First-principles data

LDA run on Hf5RuRh4 (space group P4/mmm), (110) surface, 9.3 Å film finished: E_vac − EF = 3.94 eV
HSE06 run on yttrium tantalate (space group I41md, tetragonal) finished: calculated min. direct gap = 5.194 eV [observed: YTaO4 (C2/c): band gap = 5.0 eV (transmittance)]
Stillinger-Weber (force field) run on CdHg3S2Te2 (space group Amm2, orthorhombic) finished: bulk modulus = 50 GPa
PBEsol run on SnPb7S2Se2Te4 (space group I4mm, tetragonal) finished: average volume per atom = 30.1 A^3/atom
r2SCAN run on Ge2Te2S (100) (space group Cmc21, orthorhombic), film thickness 7.7 Å (remark: doubtful: it includes the strain energy of another functional's geometry) finished: γ_surf = 0.12 J/m^2
HSE06 run on Zr8Al2C3N3 (space group P-3m1, trigonal), neutral nitrogen vacancy (V(N)) (site 1 of 2), 48 atoms per supercell, pure elements as reference (remark: doubtful: it includes the strain energy of another functional's geometry) finished: defect formation energy = 3.37 eV
PBEsol run on CaAlSi (space group I41md), Sb substituting for Si, 1 in 10 finished: DOS within ~0.4 eV of EF = 0.332 states/eV per atom
r²SCAN+rVV10 run on MnFeSi4 (space group P4/mmm, tetragonal), lead-for-silicon substitution (Pb(Si)) (next to 4 Mn and 1 Si), sublattice concentration 1/36 finished: DOS within ~0.4 eV of EF = 0.307 states/eV per atom, DOS spin polarization near EF = -4.64 %, largest local spin magnetic moment μ_spin = 1.272 Bohr magnetons
HISS run on BaScAgS2Se (110) (space group Cmcm, orthorhombic), film thickness 3.8 Å finished: calculated min. direct gap = 2.333 eV
r²SCAN+D3(BJ) run on 4H hexagonal silver (11-20), film thickness 8.6 Å finished: γ_surf = 1.39 J/m^2 [observed: Ag (Fm-3m): mean surface energy = 1.13 J/m² (solid-vapor interface)]
PBEsol run on SrCu3, thin film exposing the (11-20) face, t ≈ 10 Å, outermost Cu atoms replaced with Ag finished: E_vac − EF = 3.47 eV
PBEsol run on titanium dioxide-II (space group Pbcn, orthorhombic), erbium-for-titanium substitution (Er(Ti)), sublattice concentration 1/16 finished: lattice parameter along the a axis = 4.581 Å, lattice constant b = 5.517 Å, c lattice constant = 4.908 Å, average distance from the dopant site to its 6 nearest neighbors = 2.133 Å, atomic volume change ΔΩ/Ω0 = 1.959 %
HSE06 run on TaFe4Al3 (space group P4/mmm, tetragonal), neutral aluminum vacancy (V(Al)) (next to 5 Al, 8 Fe and 1 Ta), supercell of 32 atoms (remark: doubtful) finished: total magnetic moment per cell = 35.08 Bohr magnetons
HSE06 run on Nb5CuO6 (space group Cm, monoclinic), two solute atoms near each other finished: DOS within ~0.4 eV of EF = 0.213 states/eV per atom
HISS run on SrSbO2Cl (110) (space group P21/m, monoclinic), film thickness 10.5 Å finished: CBM depth below vacuum = 2.33 eV
EAM (force field) run on TaMo (110) (space group P4mm, tetragonal), film thickness 9.0 Å finished: γ_surf = 2.11 J/m^2